barium titanium tin oxide Ba2TiSnO6 (P4/mmm), ε_[001] = -1.2%, uniaxial
functional: DFT-PBE
calculated band gap: 2.22 eV

GeSi2N4 (Pm), ε_[100] = +3%, uniaxial
functional: HSE06@PBE
calculated band gap: 5.08 eV

indium aluminum antimonide InAl2Sb3 (P3m1), ε_[0001] = +1%, uniaxial
functional: DFT-PBEsol
calculated band gap: 0.58 eV

CdI2-type MgI2 (P-3m1), ε_biax = +1.6% in the (0001) plane, all other strains zero
functional: GW (G0W0 from PBE)
calculated band gap: 5.15 eV

ordered Sn0.5Ge1.5SiN4 (Imm2), biaxially strained by +1% in the (001) plane
functional: HSE06@PBE
calculated band gap: 3.34 eV

ordered W0.75Mo0.25S2 (P-6m2)
functional: DFT-PBEsol
calculated band gap: 0.78 eV
lab value: W0.75Mo0.25S2 (alloy, P63/mmc): optical gap 1.9 eV (1 layer, reflectance contrast at room temperature)

β-Ge3N4 (P63/m), biaxially strained by +0.5% in the (0001) plane
functional: PW91
calculated band gap: 1.56 eV

tungsten tin molybdenum telluride WSnMo2Te8 (P3m1)
functional: DFT-HSE06
calculated band gap: 0.00 eV

intermetallic ScTaNb2Mn2 (Imm2), under an applied pressure of 10 GPa
functional: DFT-PBEsol
calculated band gap: 0.00 eV

ordered K0.5Na0.5NbO3 (R3m)
functional: HSE06@PBE
calculated band gap: 4.23 eV

Pb3CdSSe3 (R3m), biaxially strained by -1% in the (0001) plane
functional: DFT-PBEsol
calculated band gap: 0.34 eV

scandium tantalum oxide ScTaO4 (P-4m2)
functional: DFT-HSE06
calculated band gap: 4.16 eV